Calculated properties

Within HSE, a free-standing 2D crystal of ZnCl2 is found to have a theoretical Eg of 6.30 eV. SnCdMgO3 in P4mm, no. 99 was studied in HSEsol, where its theoretical Eg equals 0.52 eV. Within revPBE, Cd2SrAs2 in P-3m1, no. 164 ((0001) biaxial strain, ε∥ = +2.4%, ε⊥ = 0) is found to have a theoretical Eg of 0.22 eV. Within r²SCAN+rVV10, V2Nb2CN3 in Imm2, no. 44 is found to have a theoretical Eg of 0.00 eV. Within HSE06@PBE, Cs2Se in P21/c, no. 14 is found to have a theoretical Eg of 2.67 eV. Within HSE, B1 PbSe ((001) biaxial strain, ε = -0.8%) is found to have a theoretical Eg of 0.83 eV. As measured, unstrained PbSe (rocksalt, Fm-3m) has a band gap of 0.26 eV (direct). Within HSEsol, ordered WSe0.5Te1.5 in P3m1, no. 156 (20% unlike-species pairs, P3m1 ordering) is found to have a theoretical Eg of 1.01 eV. ordered Ti0.5Zr0.5O2 in R-3m, no. 166 was studied in HSE, where its theoretical Eg equals 3.12 eV. In experiments on Ti0.5Zr0.5O2 (alloy, Pbcn), the band gap is 3.65 eV (diffuse reflectance at room temperature).